Pd2Cu3In2 (No. 12) was studied in PBEsol, where its bulk modulus B equals 140 GPa.
Within MACE-MPA-0+D3(BJ) (machine-learned potential), NaLi2Rh3O6 (No. 148) is found to have a bulk modulus B of 107 GPa.
TaCo (No. 123) was studied in HSE06 (remark: doubtful: a missing or small moment may come from starting with too little spin, or none), where its bulk modulus B equals 244 GPa.
Ca3Al3Ge2NbO14 (P321) (on the lattice of Ca3Al3Si2NbO14) was studied in MACE-MPA-0 (machine-learned potential), where its bulk modulus B equals 113 GPa.
RbBiS2 (R-3m) was studied in PBEsol, where its bulk modulus B equals 42 GPa.
TaCu2Al (No. 123) was studied in PET-OMat-S (machine-learned potential), where its bulk modulus B equals 151 GPa.
NiCo6Al (No. 123) was studied in r2SCAN, where its bulk modulus B equals 181 GPa.
Within rev-vdW-DF2, Pb3SeTe2 (No. 164) is found to have a bulk modulus B of 44 GPa.
CuCo (No. 51) was studied in EAM (force field), where its bulk modulus B equals 144 GPa.
Within MACE-MPA-0 (machine-learned potential), CrCu5 (No. 123) (remark: not the ground state) is found to have a bulk modulus B of 126 GPa.
Sc5GeS4 (I4/m) was studied in SevenNet-l3i5 (machine-learned potential), where its bulk modulus B equals 92 GPa.
Pt3PdCo4 (No. 99) was studied in EAM (force field), where its bulk modulus B equals 223 GPa.
Within PBEsol, Ba2ZrO2Se2 (I4/mmm) is found to have a bulk modulus B of 73 GPa.
Within PET-OMat-S (machine-learned potential), KAg2TlSe2 (No. 164) is found to have a bulk modulus B of 28 GPa.
Within HSEsol, Nb3Au (No. 223) is found to have a bulk modulus B of 207 GPa.
Within MACE-MPA-0 (machine-learned potential), Cd3HgS2Te2 (No. 6) is found to have a bulk modulus B of 40 GPa.
CuNi7Sn8 (No. 164) was studied in SevenNet-0 (machine-learned potential), where its bulk modulus B equals 103 GPa.
Within PBEsol, InGeO3 (No. 162) is found to have a bulk modulus B of 107 GPa.
Ag5Ni3 (No. 38) was studied in PET-OMat-S (machine-learned potential), where its bulk modulus B equals 112 GPa.
Within PBEsol, MgZn5S4Te2 (No. 146) is found to have a bulk modulus B of 63 GPa.
Within PBEsol, Zr2IrCo (No. 166) is found to have a bulk modulus B of 182 GPa.
MgCd3S2Se2 (No. 160) was studied in PET-MAD-S 1.6 (machine-learned potential), where its bulk modulus B equals 72 GPa.
cubic NbN (on the lattice of HfN) was studied in HSE06, where its bulk modulus B equals 222 GPa. Measurements on unstrained NbN (Fm-3m) find a bulk modulus of 292 GPa (single crystal, from measured single-crystal elastic constants).
ScCo2Sn (Pm-3m) was studied in PBEsol, where its bulk modulus B equals 145 GPa.
AgCo2AlTe4 (No. 121) was studied in MACE-MPA-0 (machine-learned potential) (remark: not the ground state; doubtful: the cell is unstable against strain in DFT), where its bulk modulus B equals 44 GPa.
Mn4FePtPd4 (P4mm) was studied in MACE-MPA-0 (machine-learned potential) (remark: not the ground state; doubtful: it relaxed to a cell whose proportions differ from the given one's by over 8%), where its bulk modulus B equals 139 GPa.
Within HSE06, ZrTl6 (No. 225) (on the lattice of ZrIn6) is found to have a bulk modulus B of 83 GPa.
Fe3Co2Pt6Ni (No. 38) was studied in PET-OMat-S (machine-learned potential), where its bulk modulus B equals 115 GPa.
Within PET-OMAD-S (machine-learned potential), Nb8Au (No. 139) is found to have a bulk modulus B of 161 GPa.
VMoB2 (No. 8) was studied in PET-OMat-S (machine-learned potential), where its bulk modulus B equals 281 GPa.
Within MACE-MPA-0 (machine-learned potential), Sn6SSeTe4 (Cm) is found to have a bulk modulus B of 10 GPa.
Zr3GeN (No. 63) was studied in r2SCAN, where its bulk modulus B equals 166 GPa.